We ran r2SCAN on the Sm-Rh-Sn compound SmRhSn (P-62m, hexagonal) and found that its worst-axis ρ_0λ is 24.4 ×10⁻¹⁶ Ω m².
We ran r²SCAN+rVV10 on Zr₅P₂S₄ (R-3m, rhombohedral) and found that its bulk modulus B is 75 GPa.
When Na₂GePoO₆ (P-31c, trigonal) is calculated with r²SCAN shifted to the HSE06 gap, the zero-frequency electronic refractive index is 1.94, the ion-clamped dielectric constant is 3.76, the n(589 nm) is 2.02, the long-wavelength Δn is 0.167, the refractive-index anisotropy at 589 nm is 0.211 and the V_d is 13.
When huntite-type LaSc₃(BO₃)₄ is calculated with r2SCAN, the n-type DOS effective mass is 39 m_0, the N_C (300 K) is 6e+21 cm^-3, the energy distance from the lowest conduction band to the next is 0.00 eV, the hole effective mass m_p* is 2.1 m_0, the hole DOS mass m_dh is 1.9 m_0 and the effective DOS N_v (T = 300 K) is 6.4e+19 cm^-3.
We ran r2SCAN on Lu₂CoB₆ (lutetium cobalt boride) (Pbam, orthorhombic) and found that its shear modulus G is 178 GPa, its elastic modulus (E) is 409 GPa, its Poisson's ratio ν is 0.15, its crystallographic density D_x is 8.93 g/cm^3, its bulk modulus of elasticity is 192 GPa and its universal anisotropy factor A_U is 0.17.
We ran r²SCAN shifted to the HSE06 gap on NaSm₃GeS₇ (P6₃, hexagonal) and found that its refractive index perpendicular to the c axis at 589 nm is 2.65 and its refractive index for 589 nm light polarised parallel to the c-axis is 2.68.
When Cs₂PoF₆ (P-3m1, trigonal) is calculated with r2SCAN, the calculated min. direct gap (incl. SOC) is 4.07 eV.
We ran r²SCAN+U on K2PbNiO4 (C2) and found that its shortest Ni–O distance is 1.96 Å, its shortest Pb–O distance is 2.08 Å and its shortest K–O distance is 2.69 Å.
We ran r²SCAN+rVV10 on C₁₀H₂₃NO₄ (P-1, triclinic) and found that its zz component of the N electric-field-gradient tensor in its principal axis system is -0.41 ×10²¹ V/m², its EFG asymmetry (N) is 0.30, its magnitude of the N quadrupole coupling constant is 0.200 MHz and its max. NQR freq. (N) is 0.165 MHz.
We ran r²SCAN+rVV10 on KIrCl₆ (potassium iridium chloride) (C2/c, monoclinic) and found that its average volume per atom is 25.8 A^3/atom.
We ran r²SCAN+rVV10 on the 121Sb Mössbauer effect in La₄SbAs₂Se (P2/m, monoclinic) and found that its isomeric shift of Sb referred to InSb is 1.06 mm/s, its e²qQ for Sb is -0.55 mm/s, its zz component of the Sb electric-field-gradient tensor in its principal axis system is 1.26 ×10²¹ V/m² and its EFG asymmetry (Sb) is 0.59.
We ran r²SCAN+rVV10 on La3AgGeSe7 (P63) and found that its shortest Ge–Se distance is 2.32 Å, its shortest Ag–Se distance is 2.55 Å and its shortest La–Se distance is 3.03 Å.
We ran r2SCAN on Y₃CrB₇ (yttrium chromium boride) (Cmcm, orthorhombic) and found that its worst-axis ρ_0λ is 203 ×10⁻¹⁶ Ω m².
When IrAsBr2 (P3m1) is calculated with r²SCAN+rVV10, the enthalpy of formation is -0.41 eV atom⁻¹.
We ran r2SCAN on the Ca-Y-Pd compound CaY₃Pd₁₂ (P4/mmm, tetragonal) and found that its Ca 3d partial density of states at the Fermi level per eV per Ca atom is 0.27, its Y 4d partial density of states at the Fermi level per eV per Y atom is 0.37 and its Pd 4d partial density of states at the Fermi level per eV per Pd atom is 0.36.
When La₂ScVO₆ (lanthanum scandium vanadium oxide) (P2₁/c, monoclinic) is calculated with r²SCAN+U shifted to the HSE06 gap, the principal index of refraction at λ = 589 nm with vibration direction 47° from c is 2.11, the refractive index n_b at 589 nm is 2.16 and the refractive index at 589 nm in a direction 12° from the a axis is 2.17.
When the Ca-Y-Pt compound Ca₂YPt₂ (P4/mbm, tetragonal) is calculated with r2SCAN, the real part of the dielectric function at 633 nm is -2.0 and the ε″(633 nm) is 17.
We ran r2SCAN on ErCo₂B₂ (erbium cobalt boride) (I4/mmm, tetragonal) and found that its elastic stiffness C11 is 367 GPa, its elastic stiffness C12 is 108 GPa, its elastic stiffness C13 is 78.4 GPa, its elastic stiffness C33 is 210 GPa, its elastic stiffness C44 is 112 GPa and its elastic stiffness C66 is 172 GPa.
We ran HSE06 on CaAgCl₄ (calcium silver chloride) (I4₁md, tetragonal) and found that its calculated minimum direct energy gap is 1.72 eV.
We ran HSE06 on C₄H₄Br₄O₄Pb₃ (Pbcn, orthorhombic) and found that its calculated minimum direct energy gap is 4.19 eV, its calculated E_g^SOC is 3.54 eV and its calculated min. direct gap (incl. SOC) is 3.54 eV. As measured, C4H4Br4O4Pb3 (Pbcn) has an optical gap of 3.71 eV (at an unstated temperature, from a Tauc plot of absorption).
When NH₄Cu(HSeO₃)₂Cl (Pnma, orthorhombic) is calculated with r²SCAN+U, the net magnetization is 0.00 Bohr magnetons per atom.
When the Zn-In-Sn compound ZnIn₁₄Sn (P4/mmm, tetragonal) is calculated with r2SCAN, the worst-axis ρ_0λ is 10.2 ×10⁻¹⁶ Ω m².
When Ta₂C (tantalum carbide) (Pbcn, orthorhombic) is calculated with r2SCAN, the Im ε_inter at ħω = 0.5 eV is 56, the Im ε_inter at ħω = 0.75 eV is 41, the Im ε_inter at ħω = 1 eV is 35, the Im ε_inter at ħω = 1.25 eV is 32, the Im ε_inter at ħω = 1.5 eV is 27 and the Im ε_inter at ħω = 2 eV is 20.
We ran r2SCAN on the Co-In-Ga compound CoInGa₂ (Cmcm, orthorhombic) and found that its Im ε_inter at ħω = 0.5 eV is 54, its Im ε_inter at ħω = 0.75 eV is 31, its Im ε_inter at ħω = 1 eV is 21, its Im ε_inter at ħω = 1.25 eV is 19, its Im ε_inter at ħω = 1.5 eV is 25 and its Im ε_inter at ħω = 2 eV is 29.
When the Ba-Ag-In compound BaAg₄In₄ (P4₂/nmc, tetragonal) is calculated with r2SCAN, the zz component of the In electric-field-gradient tensor in its principal axis system is 3.91 ×10²¹ V/m², the EFG asymmetry (In) is 0.41, the magnitude of the In quadrupole coupling constant is 72.9 MHz and the max. NQR freq. (In) is 12.0 MHz.
When C₂₈H₁₈N₄O₄S₄ (P-1, triclinic) is calculated with r²SCAN+rVV10, the electron effective mass m_e* at 6° from a is 1.6 m_0, the effective mass m_n* for electrons 12° away from the c axis is 4.5 m_0 and the electron effective mass at 11° from the normal to the ac plane is 7.5 m_0.
We ran r2SCAN on BaZnSi (P63/mmc) and found that its enthalpy of formation is -0.47 eV atom⁻¹.
We ran r2SCAN on Pt₅InTe (platinum indium telluride) (P4/mmm, tetragonal) and found that its bare Drude plasma energy is 5.10 eV, its minimum Drude plasma frequency over polarization directions is 4.72 eV, its ħω of the lowest plasmon is 22.82 eV, its plasmonic FOM (−Re ε/Im ε) at 633 nm is 0.30, its α_s (opaque sample) is 36 % and its visible light transmittance of a 10 nm film is 18 %.
We ran r2SCAN on LuPtGe (lutetium platinum germanide) (Pnma, orthorhombic) and found that its shear modulus G is 59.5 GPa, its elastic modulus (E) is 156 GPa, its Poisson's ratio ν is 0.32, its crystallographic density D_x is 13.2 g/cm^3, its bulk modulus of elasticity is 139 GPa and its universal anisotropy factor A_U is 0.42.
When YAuSi (yttrium gold silicide) (P6₃/mmc, hexagonal) is calculated with r2SCAN, the L* (CIELAB colour) is 74, the CIE 1976 a* coordinate is 6, the b* is 16 and the colour coordinate C* (CIELAB) is 17.
When HfFe₄Si₂ (hafnium iron silicide) (Pnnm, orthorhombic) is calculated with r2SCAN, the elastic stiffness C11 is 222 GPa, the elastic stiffness C12 is 152 GPa, the elastic stiffness C13 is 150 GPa, the elastic stiffness C22 is 247 GPa, the elastic stiffness C23 is 78.3 GPa and the elastic stiffness C33 is 264 GPa.
We ran r2SCAN on HoCu2In (Fm-3m) and found that its number of electrons in occupied 5p states per In atom is 2.7 and its mean energy of the filled indium 5p states measured from the Fermi level is -2.64 eV.